DFT results

At the PET-MAD-S 1.6 (machine-learned potential) level, GaRuSr₂ in R3m, No. 160 (+1.5% biaxial strain in the (0001) plane) shows a volume of 33.2 Å³/atom.
According to PET-OMAD-S (machine-learned potential), CdHgMgS₃ in Imm2, No. 44 has a volume of 24.1 Å³/atom.
At the r2SCAN+rVV10 level, W2GeSi3 in Amm2 shows a volume of 13.7 Å³/atom.
According to r2SCAN, inverse Heusler GaNiCo₂ has a volume of 11.6 Å³/atom.
According to PBEsol, Pb₅CdSe₃Te₃ in P3m1, No. 156 has a volume of 36.6 Å³/atom.
At the r2SCAN level, SnAgCuSrSSe₃ in P1, No. 1 shows a volume of 25.4 Å³/atom.
At the PBEsol level, ZnY in Cmcm, No. 63 shows a volume of 22.4 Å³/atom. When ZnY (Pm-3m) is measured, the volume is 22.90 Å³/atom (diffraction).
At the HSE06+D3(BJ) level, SnZrSe₂Te₂ in Pm, No. 6 shows a volume of 27.3 Å³/atom.
According to MS1, RhTlRb₂F₆ in Fm-3m, No. 225 has a volume of 19.4 Å³/atom.
At the PBEsol level, BiAuSr₂O₆ in C2/m, No. 12 (-0.8% biaxial strain in the (010) plane) shows a volume of 14.9 Å³/atom.
At the r2SCAN level, AlAuCsF₆ in C2, No. 5 shows a volume of 18.9 Å³/atom.
According to PBEsol, Hg₄Cd₂Se₃S₃ in P1, No. 1 has a volume of 26.8 Å³/atom.
According to r2SCAN, Ca8AgPd3 in P422 has a volume of 28.4 Å³/atom.
According to HSE06+D3, HfSeH₂ in R-3m, No. 166 (-2% biaxial strain in the (0001) plane) has a volume of 12.2 Å³/atom.
According to r2SCAN, HgTl2PbBr4 in C2/m (-0.75% biaxial strain in the (010) plane) has a volume of 34.3 Å³/atom.
At the PBEsol level, NiPtSr in Imma, No. 74 shows a volume of 17.8 Å³/atom.
At the LDA level, PdPtFe₂ in P4/mmm, No. 123 (+1.6% biaxial strain in the (001) plane) shows a volume of 13.1 Å³/atom.
According to optB88-vdW, BiZrY in P4/nmm, No. 129 has a volume of 26.9 Å³/atom.
At the r2SCAN+SOC level, CuZnLaCa in P3m1, No. 156 shows a volume of 26.2 Å³/atom.
According to optB88-vdW, Ag₂O₃ in Fdd2, No. 43 (-1% biaxial strain in the (100) plane) (remark: doubtful: it relaxed to a cell whose proportions differ from the given one's by over 8%) has a volume of 12.6 Å³/atom. Experimentally, unstrained Ag2O3 (Fdd2) has a volume of 12.36 Å³/atom (diffraction).
At the HSE12s level, NiLaGe in I4₁md, No. 109 shows a volume of 21.1 Å³/atom.
According to r2SCAN, RuTi₃ in Fm-3m, No. 225 (remark: doubtful: the cells may be in different spin or electronic states, so their differences needn't come from the stated change) has a volume of 15.4 Å³/atom.
At the PET-OMAD-S (machine-learned potential) level, AlGa₃P₂Sb₂ in Cmm2, No. 35 shows a volume of 24.1 Å³/atom.
At the r2SCAN level, KBa2TlI6 in R3 shows a volume of 52.6 Å³/atom.
According to PBEsol, Mg3GaO in Pm-3m has a volume of 15.3 Å³/atom.
According to r2SCAN, LaIr2B2N in I4/mmm (+0.8% uniaxial strain along [001]) has a volume of 12.8 Å³/atom.
At the PBEsol level, GaNb₂C in R-3m, No. 166 shows a volume of 14.3 Å³/atom.
At the PBEsol level, ordered TaAs₀.₇₅P₁.₂₅ in P1, No. 1 shows a volume of 16.4 Å³/atom.
At the r2SCAN level, K6OSI2 in Fm-3m shows a volume of 35.5 Å³/atom.
According to sX-LDA, NaCl-type SrO (remark: doubtful: the cell isn't fully relaxed) has a volume of 16.2 Å³/atom. Experiment gives it a volume of 17.18 Å³/atom (diffraction).
At the r2SCAN level, CoFeWSi in F-43m, No. 216 shows a volume of 12.1 Å³/atom.
At the PET-MAD-S 1.6 (machine-learned potential) level, ordered Sn₀.₂₅Ge₁.₇₅C in P3m1, No. 156 (-0.5% uniaxial strain along [11-20]) shows a volume of 15.8 Å³/atom.